Compound & Symmetry & System & Functional & Remark & Magnetization M [Bohr magnetons per atom] & expt. \\
\hline
rhombohedral WCoMn$_{2}$O$_{6}$ & R3 & - & PBE+U & - & 0.70 & - \\
orthorhombic IrMnSi & Pnma & - & GGA-PBEsol & - & 1.12 & - \\
monoclinic Ni$_{2}$Pd & C2/c & - & GGA-PBEsol & - & 0.56 & - \\
MnZn4 & Im-3m & +2% uniaxial strain along [001], other dimensions held & GGA-PBEsol & not the ground state & 0.00 & - \\
InVO4 & Cmcm & - & PBE+U & - & 0.00 & - \\
rhombohedral PdCo & R$\bar{3}$m & uniaxially strained by -0.5% along [0001] & RPBE & - & 1.07 & unstrained PdCo (alloy, Fm-3m): saturation moment per atom = 1.165 μB (magnetic induction) \\
perovskite FeSrO$_{3}$ & - & - & PBE+U & - & 0.80 & saturation moment per atom = 0.7 μB (in a saturating field, 4 K, pulsed-field magnetization along [111]) \\
MnCoSb2As2 & Pm & at 12 GPa & r²SCAN & - & 0.31 & - \\
Fe2InO4 & R-3m & +1.5% biaxial strain in the (0001) plane & GGA-PBEsol & - & 1.29 & - \\
monoclinic MnCl$_{2}$ & C2/m & biaxial ε$_{∥}$ = -3%, (001) plane & LDA+U & - & 0.00 & - \\
orthorhombic Mn2SeSO8 & No. 38 & - & GGA-PBEsol & - & 0.83 & - \\
orthorhombic Fe$_{5}$SiC & Cmcm & - & GGA-PBE & - & 1.31 & - \\
cubic Pd$_{2}$CoFe & Fm$\bar{3}$m & - & GGA-PBE & - & 1.39 & - \\
orthorhombic CoRu$_{11}$ & Pmm2 & - & GGA-PBE & - & 0.07 & - \\
hexagonal V$_{2}$Rb$_{2}$CsF$_{9}$ & P6$_{3}$/mmc & - & PBE+U & - & 0.29 & - \\
NbCrSe2 & P-6m2 & +2% biaxial strain in the (10-10) plane, other dimensions held & RPBE & not the ground state & 1.07 & - \\
FeCoNi2 & Pmmm & - & r²SCAN & - & 1.51 & - \\
tetragonal InAuMn$_{6}$C$_{2}$ & P4/mmm & - & GGA-PBE & - & 1.44 & - \\
Mn3NiF8 & P-42m & - & r²SCAN & - & 0.25 & - \\
CrVO3 & R3c & -0.5% biaxial strain in the (0001) plane & GGA-PBEsol & - & 0.20 & - \\
orthorhombic Sb$_{2}$AlFeO$_{6}$ & Pmm2 & - & GGA-PBEsol & not the ground state & 0.50 & - \\
Ir2FeSn & Fm-3m & - & r²SCAN & - & 1.15 & - \\
orthorhombic ordered CrP$_{0.5}$As$_{0.5}$ & Pmn2$_{1}$ & - & GGA-PBEsol & - & 0.14 & - \\
hexagonal VMoSe$_{4}$ & P$\bar{6}$m2 & - & rev-vdW-DF2 & - & 0.14 & - \\
Cr3Te4 & C2/m & spins ferromagnetic & GGA-PBE & - & 1.42 & Cr3Te4 (monoclinic, C2/m): saturation moment per atom = 0.986 μB \\
MnS2 & Pnma & - & GGA-PBEsol & - & 0.00 & - \\
CsFeBO3 & P212121 & - & r²SCAN & - & 0.00 & - \\
tetragonal AlAuMn$_{2}$ & P4/mmm & with the lattice vectors of Mn$_{2}$AuZn & LDA & - & 0.00 & - \\
hexagonal Al$_{3}$Co$_{2}$Sm & P6/mmm & biaxial ε$_{∥}$ = +0.5%, (0001) plane & GGA-PBEsol & - & 1.03 & - \\
orthorhombic NiFeSr$_{2}$O$_{5}$ & Fmm2 & - & PBE+U & - & 0.00 & - \\
monoclinic Co$_{5}$SbO$_{12}$ & C2/m & [010]–[001] shear strain: +2.25% & LDA & - & 0.16 & - \\
rhombohedral BiFe$_{2}$AsO$_{6}$ & R3 & FM & PBE+U & - & 1.00 & - \\